Simulation summary

With GGA-PBE, we obtain for Li₂TaNbO₆ in #146 (-2.4% isotropic strain within the (0001) plane) a volume per atom of 10.5 Å³/atom.
With r²SCAN, we obtain for InLiO in #123 (-0.75% isotropic strain within the (001) plane) a volume per atom of 13.1 Å³/atom.
When unstrained Ta3AlC2 (P63/mmc) is measured, the volume is 13.32 Å³/atom (293 K, diffraction). Calculations on Ta₃AlC₂ MAX phase (+3% uniaxial strain parallel to [0001]) with DFT-LDA yield a volume per atom of 13.1 Å³/atom.
Experiment gives ZnTe (P63mc) a volume of 27.59 Å³/atom (diffraction). With PET-OMat-S (machine-learned potential), we obtain for wurtzite ZnTe a volume per atom of 29.6 Å³/atom.
When unstrained PbTiO3 (P4mm) is measured, the volume is 12.68 Å³/atom (298 K, diffraction). Calculations on tetragonal PbTiO₃ in #99 (-1.5% isotropic strain within the (100) plane) with WC yield a volume per atom of 12.2 Å³/atom.
Experimentally, LuMg (Pm-3m) has a volume of 25.33 Å³/atom (diffraction). With PET-MAD-S 1.6 (machine-learned potential), we obtain for B2 LuMg a volume per atom of 25.5 Å³/atom.
With PET-MAD-S 1.6 (machine-learned potential), we obtain for B2 CoAl in #221 (under 5 GPa pressure) a volume per atom of 10.9 Å³/atom.
Calculations on HfTi₃Si₂Ge₂ in #6 (under 6 GPa pressure) with DFT-LDA yield a volume per atom of 14.8 Å³/atom.
Calculations on KScPb2O6 in Amm2 with GGA-PBE yield a volume per atom of 16.0 Å³/atom.
With GGA-PBE, we obtain for Ti₃W₉Al₄ in #5 (-0.8% isotropic strain within the (001) plane) a volume per atom of 15.5 Å³/atom.
Measurements on unstrained CdS (P63mc) find a volume of 25.12 Å³/atom (diffraction). With GGA-PBE, we obtain for hexagonal CdS (-1.6% isotropic strain within the (0001) plane) a volume per atom of 25.6 Å³/atom.
With PET-OMat-S (machine-learned potential), we obtain for TiAl in #187 a volume per atom of 16.6 Å³/atom.
With MACE-MPA-0 (machine-learned potential), we obtain for IrCo₅ in #65 (-2% uniaxial strain parallel to [100]) a volume per atom of 11.6 Å³/atom.
In experiments on MnZn (Pm-3m), the volume is 14.47 Å³/atom (diffraction). With CHGNet 0.3.0 (machine-learned potential), we obtain for MnZn in Pm-3m a volume per atom of 14.0 Å³/atom.
With MACE-MPA-0 (machine-learned potential), we obtain for Co₄TiZrSi₄ in #12 a volume per atom of 13.3 Å³/atom.
With PET-OMat-S (machine-learned potential), we obtain for HfNbC2 in Pmmm a volume per atom of 11.9 Å³/atom.